Simulation summary

According to GGA-PBEsol, tetragonal In₂Al₂SbAs₃ (P-4m2) (+1.5% uniaxial strain parallel to [001]) has a lowest zone-center optical phonon frequency (negative if imaginary) of 34.52 cm⁻¹. As measured, Ni2Al3 (P-3m1) has a formation enthalpy of -67.5 kcal/mol (298 K). At the GGA-PBEsol level, delta-Ni2Al3 (P-3m1) shows a ΔE_f of -0.63 eV/atom. At the r²SCAN level, orthorhombic Nb₂Pd₃ (Immm) (-1.5% uniaxial strain parallel to [010]) shows an electronic density of states near the Fermi level (within about 0.2 eV) of 0.683 states/eV per atom, a strain energy E_s of 1.663 meV per atom and a uniaxial stress (+ tensile, − compressive) of -2.409 GPa. According to PET-OMat-S (machine-learned potential), triclinic ScPtF₆ (P-1) (remark: without LO-TO splitting) has a maximum zone-center phonon frequency (no LO-TO splitting) of 596 cm⁻¹. According to r2SCAN+D3(BJ), monoclinic Bi₄Se₄I₃Cl (Cm) has a volume of 33.9 A^3/atom. As measured, Rb2CrCl4 (I4/mmm) has a volume of 29.78 Å³/atom (diffraction). According to r2SCAN+rVV10, tetragonal dirubidium chromium tetrachloride (I4/mmm) has a volume of 28.0 A^3/atom. At the HSE level, hexagonal LuAuO₂ (P6₃/mmc) shows a density of 10.62 g/cm^3, a lattice constant a of 3.473 Å and an average Lu-site bond length (6 nearest neighbors) of 2.241 Å. At the r²SCAN level, rhombohedral ordered HgSe₀.₂₅Te₀.₇₅ (R-3m) (remark: doubtful) shows an electronic density of states near the Fermi level (within about 0.2 eV) of 0.532 states/eV per atom. At the r²SCAN level, CsRbCaFI3 (Imm2) shows a computed minimum direct band gap of 4.152 eV. According to r²SCAN, monoclinic Sc₂CrN₃ (C2/m) has a total magnetic moment per atom of 0.00 Bohr magnetons per atom. At the RS-DDH+SOC level, orthorhombic Pb₂HfZrO₆ (Imm2) shows a computed minimum direct band gap of 3.260 eV. According to GW (G0W0 from r2SCAN), B4NP2As (Cm) has a computed bandgap of 1.28 eV. According to MS-B86bl, tetragonal BaYAu₂ (P4/mmm) (using the BaCaAu₂ cell parameters) (remark: doubtful) has an electronic density of states near the Fermi level (within about 0.2 eV) of 0.741 states/eV per atom and a Fermi velocity averaged over the Fermi surface of 4.899 10⁵ m/s. According to GGA-PBEsol, tetragonal RuPtAl₂ (P4/mmm) has an electronic density of states near the Fermi level (within about 0.2 eV) of 0.168 states/eV per atom, a Fermi velocity averaged over the Fermi surface of 7.754 10⁵ m/s, a polycrystalline shear modulus in the Voigt-Reuss-Hill approximation of 112.9 GPa, an E_Hill of 288.8 GPa, a c11 of 368.2 GPa and a c12 of 131.7 GPa. At the HSE level, B20 nickel monosilicide (biaxial ε_∥ = -1%, (001) plane) shows an electronic density of states near the Fermi level (within about 0.2 eV) of 0.220 states/eV per atom, a strain energy E_s of 0.156 meV per atom and a mean in-plane stress (negative in compression) of -0.405 GPa. According to GGA-PBEsol, tetragonal CaRuSn (P4/nmm) has a volume of 23.1 A^3/atom.